{"compound": "yttrium niobate (YNbO4)", "space_group": "P21", "method": "SevenNet-l3i5 (machine-learned potential)", "Voigt–Reuss–Hill shear modulus [GPa]": 65.48, "VRH Young's modulus [GPa]": 169.7, "Poisson's ratio νH in the Hill approximation": 0.296, "longitudinal wave speed cL in a polycrystal [km/s]": 6.450, "polycrystalline transverse sound velocity [km/s]": 3.474, "elastic-constant Debye temperature TD [K]": 497.0}
{"compound": "NbCrN2", "space_group": "P4/mmm", "system": "-3% uniaxial strain along [100]", "method": "DFT-PBEsol", "mean atomic volume [Å³/atom]": 9.5}
{"compound": "6H-zinc(II) sulfide", "system": "+1.6% biaxial strain in the (0001) plane", "method": "Stillinger-Weber (force field)", "mean atomic volume [Å³/atom]": 20.0, "lab value": "unstrained ZnS (4-layer polytype, P63mc): volume = 19.81 Å³/atom (diffraction)"}
{"compound": "PtPdSi2", "space_group": "Pmc21", "system": "+4.5% shear strain between [010] and [100]", "method": "DFT-PBEsol", "D(E) averaged from about 0.2 eV below to about 0.2 eV above EF [states/eV per atom]": 0.250, "E_strained − E_unstrained [meV per atom]": 8.097, "shear stress component [GPa]": 3.910}
{"compound": "MgCdS2", "space_group": "P3m1", "system": "-0.5% uniaxial strain along [1-100]", "method": "DFT-PBE", "calculated electronic band gap [eV]": 1.90}
{"compound": "boron selenide (B2Se3)", "space_group": "R-3c", "method": "r2SCAN+rVV10", "electron band mass [m₀]": 0.33}
{"compound": "Tl4PbI6", "space_group": "Pbam", "method": "DFT-PBE", "mean atomic volume [Å³/atom]": 42.7, "lab value": "volume = 39.36 Å³/atom (diffraction)"}
{"compound": "Cu2CdSnO4", "space_group": "P-3m1", "method": "DFT-PBEsol", "net magnetic moment μ [Bohr magnetons per atom]": 0.07}
{"compound": "Al3P2As", "space_group": "P3m1", "system": "+0.5% uniaxial strain along [0001]", "method": "GFN1-xTB (tight binding)", "mean atomic volume [Å³/atom]": 21.5}
{"compound": "vanadium diselenide (VSe2)", "system": "free-standing 2D crystal", "method": "DFT-PBEsol", "vacuum work function [eV]": 5.03}
{"compound": "CdGe2Br6", "space_group": "P-3m1", "method": "rVV10", "remark": "doubtful", "directional harmonic mean hole mass ⟨1/mh*⟩⁻¹ [m₀]": 1.651}
{"compound": "sodium chromite (NaCrO2)", "space_group": "C2/m", "system": "-3% biaxial strain in the (001) plane", "method": "PET-OMat-S (machine-learned potential)", "remark": "doubtful", "mean atomic volume [Å³/atom]": 10.3}
{"compound": "PbRuO4", "space_group": "P-421m", "system": "-3% biaxial strain in the (100) plane", "method": "DFT-PBEsol", "cell length c [Å]": 6.446, "ρ [g/cm³]": 8.528, "nearest-neighbor distance averaged over all atoms [Å]": 1.963, "min. Ru–1NN distance [Å]": 1.909, "distance from ruthenium to the furthest atom in its first coordination sphere [Å]": 1.989, "strain along the (100) plane normal [%]": 3.742}
{"compound": "TaNbO5", "space_group": "I4mm", "method": "DFT-PBEsol", "mean atomic volume [Å³/atom]": 18.7}
{"compound": "BeCd2HgS4", "space_group": "Pmm2", "method": "DFT-PBEsol", "remark": "doubtful", "directional harmonic mean hole mass ⟨1/mh*⟩⁻¹ [m₀]": 0.347}
{"compound": "copper thiochromite (CuCr2S4)", "space_group": "C2/m", "method": "DFT (LDA)", "remark": "not the ground state", "D(E) averaged from about 0.2 eV below to about 0.2 eV above EF [states/eV per atom]": 0.699, "spin polarization near the Fermi level [%]": 15.88, "highest spin magnetic moment among all atomic sites [Bohr magnetons]": 0.916}